Within r²SCAN, monoclinic HgZn3S2Se2 in Cm (+1.5% [100] uniaxial strain) is found to have a lattice parameter a of 27.45 Å, a cell length b of 3.958 Å, a unit-cell edge length c of 6.950 Å, a mass density of 5.645 g/cm^3, an average nearest-neighbor distance ⟨d_NN⟩ of 2.404 Å and a smallest first-neighbour distance of mercury of 2.522 Å. Within PBEsol, orthorhombic Fe3Co5 in Pmm2 (remark: doubtful) is found to have a lattice parameter a of 2.438 Å, a cell length b of 7.847 Å, a unit-cell edge length c of 4.225 Å, a mass density of 9.498 g/cm^3, an average nearest-neighbor distance ⟨d_NN⟩ of 2.404 Å and a smallest first-neighbour distance of cobalt of 2.393 Å. Within PBE, anatase titanium(IV) oxide in I4_1/amd (at p = 12 GPa) is found to have a lattice parameter a of 3.770 Å, a unit-cell edge length c of 9.258 Å, a mass density of 4.031 g/cm^3, an average nearest-neighbor distance ⟨d_NN⟩ of 1.917 Å, a smallest first-neighbour distance of oxygen of 1.917 Å and a d_max from O to its first coordination shell of 1.968 Å. In the lab, TiO2 (anatase, I41/amd) at ambient pressure shows a = 3.776, c = 9.486 Å and a density of 3.9 g/cm³ (specific gravity). hexagonal FePtAs in P-62m ((0001) biaxial strain, ε = -1.2%) was studied in PBE, where its lattice parameter a equals 7.293 Å, its unit-cell edge length c equals 2.903 Å, its mass density equals 12.14 g/cm^3, its average nearest-neighbor distance ⟨d_NN⟩ equals 2.488 Å, its smallest first-neighbour distance of iron equals 2.497 Å and its d_max from Fe to its first coordination shell equals 2.903 Å. Within PBEsol, tetragonal Fe7CoPdNi5 in P4mm ((001) biaxial strain, ε = -1.5%) is found to have a lattice parameter a of 2.477 Å, a unit-cell edge length c of 25.07 Å, a mass density of 9.174 g/cm^3, an average nearest-neighbor distance ⟨d_NN⟩ of 2.475 Å, a smallest first-neighbour distance of cobalt of 2.467 Å and a d_max from Co to its first coordination shell of 2.477 Å. Within PBEsol, cubic Ag3Sb in Pm-3m is found to have a lattice parameter a of 4.204 Å, a mass density of 9.950 g/cm^3, an average nearest-neighbor distance ⟨d_NN⟩ of 2.973 Å, a smallest first-neighbour distance of antimony of 2.973 Å and a d_max from Sb to its first coordination shell of 2.973 Å. In experiments on Ag3Sb (dyscrasite, Pmm2), the density is 9.72 g/cm³ (calculated from X-ray cell). BiTiO3 in Pm-3m (at 6 GPa) was studied in PBEsol, where its lattice parameter a equals 3.881 Å, its mass density equals 8.661 g/cm^3, its average nearest-neighbor distance ⟨d_NN⟩ equals 2.101 Å, its smallest first-neighbour distance of oxygen equals 1.940 Å, its d_max from O to its first coordination shell equals 1.940 Å and its change in cell volume equals -2.853 %. Within PBE, MgTiO3 in I4/mcm is found to have a lattice parameter a of 5.315 Å, a unit-cell edge length c of 7.538 Å, a mass density of 3.748 g/cm^3, an average nearest-neighbor distance ⟨d_NN⟩ of 1.999 Å, a smallest first-neighbour distance of oxygen of 1.885 Å and a d_max from O to its first coordination shell of 1.978 Å. As measured, MgTiO3 (R-3) has a density of 3.91 g/cm³ (298 K). Within PBE+U, orthorhombic EuMnSi in Pnma is found to have a lattice parameter a of 5.666 Å, a cell length b of 4.128 Å and a unit-cell edge length c of 11.76 Å. Sr3PCl3 in Pm-3m was studied in PBEsol, where its lattice parameter a equals 5.951 Å, its mass density equals 3.152 g/cm^3 and its average nearest-neighbor distance ⟨d_NN⟩ equals 2.976 Å. orthorhombic MgZn2O3 in Imm2 (at p = 10 GPa) was studied in r²SCAN, where its lattice parameter a equals 3.174 Å, its cell length b equals 9.482 Å, its unit-cell edge length c equals 4.437 Å, its mass density equals 5.050 g/cm^3, its average nearest-neighbor distance ⟨d_NN⟩ equals 1.925 Å and its smallest first-neighbour distance of oxygen equals 1.915 Å. rhombohedral NaTiNBr in R3m ((0001) biaxial strain, ε = +1.5%) was studied in PBEsol, where its lattice parameter a equals 3.359 Å, its unit-cell edge length c equals 19.87 Å, its mass density equals 4.226 g/cm^3, its average nearest-neighbor distance ⟨d_NN⟩ equals 2.376 Å, its smallest first-neighbour distance of nitrogen equals 2.047 Å and its d_max from N to its first coordination shell equals 2.047 Å. rhombohedral Li2TaOsO6 in R3 ((0001) biaxial strain, ε = -2.4%) was studied in PBE, where its lattice parameter a equals 5.046 Å, its unit-cell edge length c equals 13.99 Å, its mass density equals 7.765 g/cm^3, its average nearest-neighbor distance ⟨d_NN⟩ equals 1.955 Å, its smallest first-neighbour distance of lithium equals 1.967 Å and its d_max from Li to its first coordination shell equals 1.972 Å. K2CdZnAs2 in P-6m2 was studied in PBEsol, where its lattice parameter a equals 4.369 Å, its unit-cell edge length c equals 10.08 Å, its mass density equals 4.045 g/cm^3 and its average nearest-neighbor distance ⟨d_NN⟩ equals 2.859 Å. orthorhombic CsAuSe in Cmcm ((001) biaxial strain, ε = +0.75%) was studied in PBEsol, where its lattice parameter a equals 7.193 Å, its cell length b equals 8.678 Å, its unit-cell edge length c equals 6.861 Å, its mass density equals 6.341 g/cm^3, its average nearest-neighbor distance ⟨d_NN⟩ equals 2.818 Å and its smallest first-neighbour distance of selenium equals 2.423 Å. When CsAuSe (Cmcm) is measured, a = 7.165, b = 8.625, c = 6.862 Å (diffraction, on the paper's own axes). trigonal InAl2P3 in P3m1 was studied in PBE, where its lattice parameter a equals 3.995 Å, its unit-cell edge length c equals 9.807 Å, its mass density equals 3.205 g/cm^3, its average nearest-neighbor distance ⟨d_NN⟩ equals 2.407 Å, its smallest first-neighbour distance of aluminum equals 2.367 Å and its d_max from Al to its first coordination shell equals 2.425 Å. tetragonal GaAlP2 in P-4m2 ((110) biaxial strain, ε = -1.2%) was studied in PBEsol, where its lattice parameter a equals 3.858 Å, its unit-cell edge length c equals 5.385 Å, its mass density equals 3.288 g/cm^3, its average nearest-neighbor distance ⟨d_NN⟩ equals 2.352 Å, its smallest first-neighbour distance of aluminum equals 2.353 Å and its d_max from Al to its first coordination shell equals 2.353 Å. Within PBEsol, K5CuSb2 in R-3m is found to have a lattice parameter a of 5.890 Å, a unit-cell edge length c of 27.85 Å, a mass density of 2.992 g/cm^3, an average nearest-neighbor distance ⟨d_NN⟩ of 3.135 Å, a smallest first-neighbour distance of copper of 2.469 Å and a d_max from Cu to its first coordination shell of 2.469 Å. Within PBE, HfTiGe2 in Pmma is found to have a lattice parameter a of 7.615 Å, a cell length b of 3.834 Å, a unit-cell edge length c of 4.831 Å, a mass density of 8.749 g/cm^3, an average nearest-neighbor distance ⟨d_NN⟩ of 2.702 Å and a smallest first-neighbour distance of hafnium of 2.702 Å. Within PBE+U, Mg2Mn3O5 in C2/m is found to have a lattice parameter a of 5.347 Å, a cell length b of 3.114 Å, a unit-cell edge length c of 12.93 Å and a conventional unit cell angle β of 98.10 °. θ-dinickel silicide in P6_3/mmc was studied in PBEsol, where its lattice parameter a equals 3.870 Å, its unit-cell edge length c equals 4.916 Å, its mass density equals 7.575 g/cm^3 and its average nearest-neighbor distance ⟨d_NN⟩ equals 2.309 Å. As measured, it has a = 3.805, c = 4.89 Å (Ni2In type, high-temperature θ form) and a density of 7.91 g/cm³ (θ, hexagonal, high-temperature). orthorhombic Cd3PAs in Cmme was studied in PBE, where its lattice parameter a equals 8.773 Å, its cell length b equals 9.190 Å, its unit-cell edge length c equals 6.404 Å, its mass density equals 5.701 g/cm^3 and its average nearest-neighbor distance ⟨d_NN⟩ equals 2.725 Å. infinite-layer CaCoO2 in P4/mmm was studied in PBE, where its lattice parameter a equals 3.817 Å, its unit-cell edge length c equals 3.237 Å, its mass density equals 4.612 g/cm^3, its average nearest-neighbor distance ⟨d_NN⟩ equals 2.057 Å, its smallest first-neighbour distance of calcium equals 2.502 Å and its d_max from Ca to its first coordination shell equals 2.502 Å. Within PBEsol, orthorhombic Fe2Ni2O in Cmmm (+1.5% [001] uniaxial strain) is found to have a lattice parameter a of 6.176 Å, a cell length b of 6.533 Å, a unit-cell edge length c of 2.634 Å, a mass density of 7.657 g/cm^3, an average nearest-neighbor distance ⟨d_NN⟩ of 1.968 Å and a smallest first-neighbour distance of nickel of 1.914 Å. Within PBEsol, wurtzite zinc monosulfide in P6_3mc is found to have a lattice parameter a of 3.784 Å, a unit-cell edge length c of 6.211 Å, a mass density of 4.203 g/cm^3, an average nearest-neighbor distance ⟨d_NN⟩ of 2.320 Å, a smallest first-neighbour distance of zinc of 2.320 Å and a d_max from Zn to its first coordination shell of 2.324 Å. Experimentally, ZnS (P63mc) has a = 3.81, c = 6.26 Å (α, 300 K) and a density of 4.09 g/cm³ (wurtzite 2H, X-ray density). Within PBEsol, ScGaP2O8 in P-4 (+2% biaxial strain in the (001) plane) is found to have a lattice parameter a of 5.275 Å, a unit-cell edge length c of 7.625 Å, a mass density of 2.385 g/cm^3, an average nearest-neighbor distance ⟨d_NN⟩ of 1.599 Å, a smallest first-neighbour distance of scandium of 1.953 Å and a d_max from Sc to its first coordination shell of 1.953 Å. Within PBEsol, tetragonal SrZrN2 in P4/nmm (at p = 20 GPa) is found to have a lattice parameter a of 3.868 Å, a unit-cell edge length c of 7.807 Å, a mass density of 5.881 g/cm^3, an average nearest-neighbor distance ⟨d_NN⟩ of 2.084 Å and a mean bond length between the Zr site and its 5 nearest neighbours of 2.058 Å. magnetite (Fe3O4) in Fd-3m (at 8 GPa) was studied in PBEsol, where its lattice parameter a equals 8.156 Å, its mass density equals 5.669 g/cm^3, its average nearest-neighbor distance ⟨d_NN⟩ equals 1.879 Å, its smallest first-neighbour distance of iron equals 1.830 Å, its d_max from Fe to its first coordination shell equals 2.003 Å and its change in cell volume equals -3.959 %. As measured, Fe3O4 (magnetite, Fd-3m) at ambient pressure has a = 8.391 Å (natural mineral from schist) and a density of 5.2 g/cm³ (synthetic). In3Ga2AsSb4 in R3m was studied in PBE, where its lattice parameter a equals 4.512 Å, its unit-cell edge length c equals 55.33 Å, its mass density equals 5.341 g/cm^3 and its average nearest-neighbor distance ⟨d_NN⟩ equals 2.704 Å. Within rev-vdW-DF2, MoSSe in P-6m2 is found to have a lattice parameter a of 3.232 Å, a unit-cell edge length c of 12.67 Å, a mass density of 5.995 g/cm^3, an average nearest-neighbor distance ⟨d_NN⟩ of 2.476 Å, a smallest first-neighbour distance of sulfur of 2.425 Å and a d_max from S to its first coordination shell of 2.425 Å. Within PBE+U, triclinic FeNiMn4O8 in P1 is found to have a lattice parameter a of 5.981 Å, a cell length b of 6.045 Å and a unit-cell edge length c of 6.049 Å. beta-iron monoboride ((001) biaxial strain, ε = -0.75%) was studied in PBE, where its lattice parameter a equals 5.403 Å, its cell length b equals 2.925 Å, its unit-cell edge length c equals 4.029 Å, its mass density equals 6.953 g/cm^3, its average nearest-neighbor distance ⟨d_NN⟩ equals 1.960 Å and its smallest first-neighbour distance of iron equals 2.135 Å. Measurements on FeB (Pnma) find a = 5.501, b = 2.948, c = 4.06 Å (powder X-ray diffraction, on the paper's own axes). Measurements on unstrained FeB (Pnma) find a density of 6.75 g/cm³.